Simulation summary

According to LDA (VWN), NbWC2 [Pmm2] has a calculated VBM–CBM gap of 0.00 eV.
At the PBEsol level, CdPb2SSe2 [P-3m1] shows a harmonic average of the effective mass of holes over crystal directions of 0.287 mₑ, a polycrystalline shear modulus in the Voigt-Reuss-Hill approximation of 24.62 GPa, an E_VRH of 65.17 GPa, a C11 of 92.53 GPa and a C12 of 45.45 GPa.
At the EAM (force field) level, MoW3 [Immm] (+1% biaxial strain in the (010) plane) (remark: without LO-TO splitting) shows a top zone-centre optical mode of 248 cm-1.
According to r2SCAN, SrBi2Sc2O7 [R32] (remark: without LO-TO splitting) has a top zone-centre optical mode of 780 cm-1.
According to r2SCAN, BeO [P4_2/mnm] (-1% biaxial strain in the (110) plane) has a calculated direct gap E_g,dir of 8.215 eV. Experiment gives unstrained BeO (P63mc) a band gap of 10.6 eV.
At the PBEsol level, InAu [C2/m] shows a compression modulus of 50 GPa.
At the PBEsol level, Rh5Mo [P-62m] (on the lattice of MoPd5) shows a DOS within ~0.2 eV of E_F of 1.200 states/eV per atom, a direction-averaged Drude plasma frequency of 5.036 eV, an intraband plasma energy for polarisation parallel to the basal plane of 4.429 eV, an ω_p ∥ c of 6.071 eV, an orientationally averaged ρλ figure of merit of 7.766 10⁻¹⁶ Ω m² and a (ρλ)_ab of 10.67 10⁻¹⁶ Ω m².
At the PET-OMAD-S (machine-learned potential) level, SrMgCd2Zn2 [P-3m1] shows an E_form of -0.21 eV atom⁻¹.
At the LDA level, PtHfGe2 [P4/nmm] shows an atomic volume of 16.4 A^3/atom.
According to LDA (VWN), CuMn [P4/mmm] (on the lattice of MnPd) has a DOS within ~0.4 eV of E_F of 0.769 states/eV per atom and a maximum atom-resolved spin moment of 3.648 μ_B.
According to PBEsol, K4IBrCl2F4 [Amm2] (-1.5% biaxial strain in the (001) plane) has a calculated direct gap E_g,dir of 1.984 eV.
At the PBEsol+DMFT level, Rb2RuClBr5 [I4mm] shows a long-time d-shell moment in the paramagnet (maximum over sites) of 1.731 μ_B and a max. d-shell μ_inst of 2.127 μ_B.
According to r2SCAN+SOC, Ta3Nb3As3Sb2P [C2] has an atomic volume of 18.5 A^3/atom.
According to HSE06, ordered Mg0.2Zn0.8O [C2/m] has an atomic volume of 9.7 A^3/atom.
According to PBE0, MnCd2S3 [P6_3mc] (+1% biaxial strain in the (11-20) plane) (remark: not the ground state) has a maximum atom-resolved spin moment of 4.532 μ_B.
At the r2SCAN+D3(BJ) level, SnZrS4 [P2/m] shows a calculated direct gap E_g,dir of 0.974 eV.
At the r2SCAN level, Li4Sr3SnGeN6 [Cm] shows a maximum zone-centre phonon frequency ω_max of the modelled cell of 735.4 cm-1.
At the HSE06 level, ZnPd5 [Cmmm] shows an atomic volume of 14.7 A^3/atom.
At the PET-OMat-S (machine-learned potential) level, Ir7Ti [Fm-3m] (-2% biaxial strain in the (001) plane) shows an energy relative to the unstrained structure of 20.88 meV atom⁻¹ and an average of the two in-plane principal stresses (tension taken as positive) of -11.90 GPa.
At the rMS-RPBEl level, ZnZr2Mg2 [I4/mmm] shows an E_form of -0.10 eV atom⁻¹.
According to PET-OMat-S (machine-learned potential), Sn3RhIr2Mn3Ti3 [Imm2] has a maximum zone-centre phonon frequency ω_max of the modelled cell of 274.1 cm-1 and an energy relative to the composition-weighted average of TiMnRhSn and TiMnIrSn in their F-43m forms of -0.476 meV atom⁻¹.
According to PBEsol, Li3Sb [Pm-3n] has a calculated direct gap E_g,dir of 0.432 eV. Experiment gives Li3Sb (Fm-3m) a smallest direct gap of 3.1 eV (film, optical).
At the r2SCAN level, Ta3B4 [Immm] shows an atomic volume of 10.3 A^3/atom. Experiment gives Ta3B4 (Immm) a volume of 10.30 Å³/atom (diffraction).
At the HSE06+D3 level, CBrN [Pmmn] (at 4 GPa) shows an atomic volume of 18.0 A^3/atom.
At the r2SCAN+rVV10 level, AlGa3PAs3 [R3m] (+1.2% biaxial strain in the (11-20) plane) shows an atomic volume of 22.3 A^3/atom.
According to evGW0@r2SCAN, BeBa2N2 [I4/mmm] (+0.75% uniaxial strain along [100]) has a calculated direct gap E_g,dir of 1.752 eV.
At the r2SCAN+SOC level, AlCuBe2Te4 [I-42m] (at 4.5 GPa) shows an atomic volume of 23.4 A^3/atom.
At the r2SCAN+D3(BJ) level, CO [Pnma] shows a calculated VBM–CBM gap of 6.10 eV.
According to r2SCAN, Sr2SnPbSi [Pm] (+1.2% biaxial strain in the (010) plane) has an atomic volume of 31.9 A^3/atom.
At the HSE06 level, Fr6Se2IBr [P-6m2] (+2% biaxial strain in the (0001) plane, other dimensions held) shows a calculated direct gap E_g,dir of 2.034 eV.
At the r2SCAN level, PtPdTe10 [P-1] shows a mean Pd–neighbor distance (6 nearest neighbors) of 2.776 Å.
At the PET-OMat-S+D3(BJ) (machine-learned potential) level, layered NbLiO2 (+2% biaxial strain in the (10-10) plane) (remark: without LO-TO splitting) shows a top zone-centre optical mode of 680 cm-1.